When TaIrZn2 in F-43m is calculated with r2SCAN meta-GGA, the calculated smallest valence-to-conduction band gap at the same k-point is 1.134 eV. We ran HSE06 hybrid DFT on Hf₈Zr₂C₇N in P1 (close pair) (remark: doubtful: it includes the strain energy of another functional's geometry) and found that its binding energy E_b of the defect pair (negative for attraction) is 0.067 eV. When the (101) surface of Y3Ni2Zn in P4/mmm (9.7 Å film) is calculated with GGA-PBEsol, the surface formation energy is 1.57 J m-2. When Co₂S₂₅ in P1 (far pair) is calculated with DD-PBE0, the calculated largest eigenvalue gap in the neighborhood of the Fermi level is 0.679 eV, the calculated energy separation between the highest filled and lowest empty states is 0.679 eV, the M_tot per cell is 2 μ_B and the maximum site-projected spin moment is 1.598 μ_B. We ran r2SCAN meta-GGA on the (001) face of Ir₂In₅ in C2/c (7.6 Å film) and found that its surface formation energy is 0.91 J m-2. We ran HSE06 hybrid DFT on a neutral Y vacancy (site 2 of 2) in Y2ScInN4 in C2/m (32-atom cell) and found that its calculated largest eigenvalue gap in the neighborhood of the Fermi level is 1.055 eV, its calculated energy separation between the highest filled and lowest empty states is 0.000 eV, its M_tot per cell is 3 μ_B and its maximum site-projected spin moment is 0.539 μ_B. When the (110) face of Cs₂LuAgF₆ in Fm3̄m (6.4 Å film) is calculated with HSE06 hybrid DFT, the valence band maximum below the vacuum level is 7.51 eV. When a neutral vacant platinum site in CoPtZn₂ in P4/mmm (32-atom cell) is calculated with GGA-PBEsol, the N(E) within ~0.4 eV of E_F is 0.791 states/eV per atom, the spin polarization near the Fermi level is -58.36 %, the M_tot per cell is 6.994 μ_B and the maximum site-projected spin moment is 1.043 μ_B. We ran WC on Pd₂SnSe₃ in P3̄ and found that its N(E) within ~0.4 eV of E_F is 0.498 states/eV per atom. We ran r2SCAN meta-GGA on a 2D form of BiScTe₃ in R3m (1 layer) (remark: doubtful) and found that its EA is 4.69 eV. When the (110) face of SrFe₂ZrO₆ in Pmn2₁ (8.8 Å film) is calculated with optPBE-vdW (remark: not the ground state), the N(E) within ~0.2 eV of E_F is 0.321 states/eV per atom, the spin polarization near the Fermi level is -88.50 % and the maximum site-projected spin moment is 3.697 μ_B. When a neutral vacant antimony site (site 2 of 2) in In₃NPSb in Cm (36-atom cell, from the pure elements) is calculated with HSE06 hybrid DFT (remark: doubtful: it includes the strain energy of another functional's geometry), the energy of formation is 0.82 eV. We ran DFT-LDA on the (100) face of BaZn₂AlGe in I4mm (13.3 Å film) and found that its N(E) within ~0.2 eV of E_F is 0.369 states/eV per atom. We ran HISS on the (010) face of Y₆CoBr₁₀ in P1̄ (8.0 Å film) and found that its calculated band gap is 0.99 eV. We ran r2SCAN meta-GGA on the (001) face of TaNO in C2/m (12.8 Å film) and found that its valence band maximum below the vacuum level is 6.28 eV. When LaPd₃In₂ in P6₃/mmc is calculated with r2SCAN meta-GGA, the E_f is -0.76 eV/atom. We ran r2SCAN meta-GGA on the (110) surface of MgPtIn in F-43m (11.1 Å film) and found that its surface formation energy is 0.99 J m-2. We ran GGA-PBEsol on Ge₂Sb₂Se₅ in Cm and found that its V/N is 25.1 Å^3/atom. When yttrium on the zirconium site (4-fold site) in ordered Zr₀.₇₅Ti₀.₂₅O₂ in Fmm2 (1 in 6) is calculated with SevenNet-l3i5 (machine-learned potential), the energy of substitution is 1.72 eV. When the (100) face of AlAsO₄ in Cmmm (9.0 Å film) is calculated with vdW-DF-cx (remark: doubtful: it includes the strain energy of another functional's geometry), the surface formation energy is 2.46 J m-2. When ordered SnS₁.₂Se₀.₈ in Cm is calculated with DFT-LDA, the calculated largest eigenvalue gap in the neighborhood of the Fermi level is 0.773 eV and the calculated energy separation between the highest filled and lowest empty states is 0.773 eV. In the lab, SnS1.2Se0.8 (alloy, P-3m1) shows a band gap of 1.71 eV (300 K, piezoreflectance). When the (100) face of HgSe in Pmn2₁ (7.9 Å film) is calculated with sX-LDA (remark: doubtful: it includes the strain energy of another functional's geometry), the surface formation energy is 0.06 J m-2. When Ga₆AsP₅ in R3 is calculated with WC, the median optical excitation energy is 4.074 eV. When the (10-10) surface of Mg3La3Pt2Pd in P-62m (13.2 Å film) is calculated with PET-MAD-S 1.6 (machine-learned potential), the surface formation energy is 1.05 J m-2.